Computed values

Q: What does PBEsol+D3 give for tetragonal ordered In0.5Al0.5Sb (#115)?
A: The calculated band gap is 0.4 eV.

Task: estimate the SCAN result for trigonal HfPtS4 (#164) (-2% biaxial strain in the (0001) plane).
Answer: calculated band gap 0.9 eV

Task: estimate the GW (G0W0@PBEsol) result for orthorhombic MgHg2Zn2S5 (#44).
Answer: calculated band gap 1.4 eV

Q: What does HSE06 give for tetragonal Ba2Cd4P2SbAs (#107) (on the lattice of Ba2Ca4P2SbAs)?
A: The calculated band gap is 0.0 eV.

Task: estimate the LDA result for trigonal RbAg3TeSe (#156).
Answer: calculated band gap 1.1 eV

Q: What does DD-RSH-CAM+SOC give for rhombohedral Cs4BeAs2 (#166)?
A: The calculated band gap is 2.1 eV.

Q: What does r2SCAN+rVV10 give for orthorhombic Sc2O2ClBr (#25)?
A: The calculated band gap is 3.8 eV.

Q: What does HSE06 give for orthorhombic Ti3Ir2ZnGa2Al (#38)?
A: The calculated band gap is 0.0 eV.

Task: estimate the rVV10 result for tetragonal Ti2CN (#141).
Answer: calculated band gap 0.0 eV

Task: estimate the LDA result for orthorhombic ordered CdS0.75Se0.25 (#25).
Answer: calculated band gap 0.7 eV

Q: What does HSE06 give for hexagonal ScPt2Al (#194)?
A: The calculated band gap is 0.0 eV.

Task: estimate the HSE06 result for rhombohedral hafnium disulfide (#166).
Answer: calculated band gap 1.7 eV
Measurements on HfS2 (P-3m1) find a band gap of 2.02 eV (300 K, transmittance and thermoreflectance).

Q: What does PBEsol give for orthorhombic Mn5As (#65) (on the lattice of Co5As) (remark: doubtful)?
A: The calculated band gap is 0.0 eV.

Task: estimate the ωB97X result for WMoO6 (R3m) (+2% uniaxial strain along [0001], other dimensions held).
Answer: calculated band gap 8.8 eV

Task: estimate the HSE06+D3 result for Mg2BrI3 (Pm) (+3% uniaxial strain along [010]).
Answer: calculated band gap 4.5 eV

Q: What does r2SCAN+D3(BJ) give for monoclinic SnF3 (#12)?
A: The calculated band gap is 0.9 eV.

Task: estimate the HSE06 result for Pb2Zn2SSe3 (R3m).
Answer: calculated band gap 1.0 eV

Q: What does HSEsol+SOC give for Nb2Pd3 (Immm) (+1.5% uniaxial strain along [010])?
A: The calculated band gap is 0.0 eV.

Q: What does r2SCAN+rVV10 give for BaHfP2O8 (P-3m1) (+0.75% biaxial strain in the (0001) plane)?
A: The calculated band gap is 5.0 eV.

Task: estimate the rVV10 result for trigonal Ge2SSeTe2 (#156).
Answer: calculated band gap 0.0 eV

Task: estimate the rSCAN result for orthorhombic Na2AuAs (#63).
Answer: calculated band gap 0.6 eV

Q: What does HSE06 give for BeZn3Te4 (I-42m) (+2% biaxial strain in the (001) plane)?
A: The calculated band gap is 2.5 eV.

Task: estimate the N12 result for cubic Ti6In2CN (#225).
Answer: calculated band gap 0.0 eV

Task: estimate the r2SCAN result for body-centered cubic lithium (+2.4% uniaxial strain along [001]).
Answer: calculated band gap 0.0 eV
In the lab, unstrained Li (bcc, Im-3m) shows a band gap of 0 eV (a metal, no gap).